DFT results

formula; space group; system; functional; result; measured
rhombohedral germanium monosulfide; #166; -; r2SCAN+rVV10; "mass density 4.09 g/cm^3; E_compound − E_competing phases 28 meV per atom; E_coh per atom 3.83 eV per atom"; "GeS (Pnma): cohesive energy = 715 kJ/mol (heats of formation); GeS (amorphous): density = 3.31 g/cm³"
tetragonal AlZn₄Cu₅; #123; -; DFT (r2SCAN); "mass density 8.04 g/cm^3; E_compound − E_competing phases 20 meV per atom; E_coh per atom 3.03 eV per atom; D(E_F) 0.22 per eV per atom"; -
monoclinic Rh₃CrO₆; #7; -; DFT (r2SCAN); bulk elastic modulus 255 GPa; -
tetragonal Zn₃HgSe₄; #121; -; DFT (r2SCAN); "mass density 6.10 g/cm^3; E_compound − E_competing phases 10 meV per atom; E_coh per atom 2.57 eV per atom"; -
CsCl-type InPd; -; (211) face; DFT (r2SCAN); work function Φ 4.49 eV; -
cubic Be₂NiCo; #225; -; DFT (PBEsol); "ρ_ph(300 K) along the most conductive axis 3.70 micro-ohm cm; ratio of the resistivity along the least conductive direction to that along the most conductive 1.00; ρ_ph(77 K) from Ziman's resistivity formula 0.29 micro-ohm cm; phonon-limited (1/ρ)(dρ/dT) at room temperature 0.440 % per K; electron momentum relaxation time at room temperature (Drude model) 39.4 fs; PBEsol plasma energy 5.79 eV"; -
monoclinic AlHgCsSe₃; #14; -; DFT (r2SCAN); "mass density 4.88 g/cm^3; E_compound − E_competing phases 41 meV per atom; E_coh per atom 3.03 eV per atom"; -
hexagonal SnMgNa₂; #194; -; r2SCAN+rVV10; atomic volume 27.2 A^3/atom; volume = 27.85 Å³/atom (293 K, diffraction)